When 1T-TaSe₂ is calculated with r²SCAN+D4, the cell volume per atom is 22.5 Å^3/atom. When TaSe2 (P63/mmc) is measured, the volume is 21.75 Å³/atom (diffraction).